r2SCAN+rVV10 predicts that As3 Bi1 Pd4 (Imm2) has a theoretical energy gap of 0.00 eV. HSE06 hybrid DFT gives B2 Ga2 O7 Sr1 (Cmcm) a theoretical energy gap of 6.02 eV. G0W0 with spin-orbit coupling predicts that defect chalcopyrite HgIn2Te4 (I-4) has a theoretical energy gap of 1.18 eV. As measured, it has a band gap of 0.86 eV (defect chalcopyrite (uncertain), 298 K). r2SCAN+rVV10 gives Si1 Te1 Th1 (I4/mmm) a theoretical energy gap of 0.00 eV. r2SCAN0 predicts that F6 Hf1 K2 (P$\bar{3}$m1) has a theoretical energy gap of 10.84 eV. HSE06 hybrid DFT predicts that Ge1 Sc2 Te4 (C2/m) has a theoretical energy gap of 1.37 eV. HSE06 hybrid DFT gives Au1 In1 Se2 (I$\bar{4}$2m) a theoretical energy gap of 2.34 eV. HSE06 hybrid DFT gives Gd1 O4 V2 (Pnma) a theoretical energy gap of 0.76 eV. HSE06 hybrid DFT predicts that Mg1 Nb2 O6 (Pnma) has a theoretical energy gap of 4.61 eV. Experimentally, Mg1 Nb2 O6 (Pbcn) has an optical gap of 4.2 eV (single crystal, 15 K, optical absorption edge). G0W0 with spin-orbit coupling predicts that Au2 Cd1 Ge1 S4 (Pna2$_{1}$) has a theoretical energy gap of 3.05 eV. r2SCAN meta-GGA predicts that Lu4 Se3 Si1 (I4/mmm) has a theoretical energy gap of 0.00 eV. r2SCAN meta-GGA gives Hf1 N1 Zr2 (Immm) a theoretical energy gap of 0.00 eV. DD-RSH-CAM with spin-orbit coupling predicts that B3 Ca4 O10 Y1 (Cm) has a theoretical energy gap of 8.28 eV. HSE06 hybrid DFT predicts that Mn1 O4 Ta1 (P2$_{1}$/c) has a theoretical energy gap of 2.90 eV. DD-r2SCANH with spin-orbit coupling gives Hf1 Se6 Zr2 (P$\bar{3}$m1) a theoretical energy gap of 0.95 eV. HSE06 hybrid DFT gives Sr4V4O11 (C2/m) a theoretical energy gap of 2.35 eV. HSE06+D3 predicts that I2 Mg2 Te1 (R$\bar{3}$m) has a theoretical energy gap of 2.35 eV. HSE06 hybrid DFT gives Na2 O4 Si1 Zn1 (Pc) a theoretical energy gap of 5.11 eV. HSE06 hybrid DFT gives Gd3Y5O12 (P1) a theoretical energy gap of 5.40 eV. HSE06 hybrid DFT gives Ce1 Cu2 Se4 Tl2 (C2/m) a theoretical energy gap of 1.25 eV. DD-r2SCANH with spin-orbit coupling predicts that Ba1 O6 Si1 Te1 (P312) has a theoretical energy gap of 7.19 eV. TASK gives Sr2CuO2Cl (R-3m) a theoretical energy gap of 3.45 eV. r2SCAN meta-GGA gives O6 Sn1 V2 (P4$_{2}$/mnm) a theoretical energy gap of 0.36 eV. DD-RSH-CAM with spin-orbit coupling predicts that Al2 O11 Te4 (P2$_{1}$/c) has a theoretical energy gap of 5.13 eV.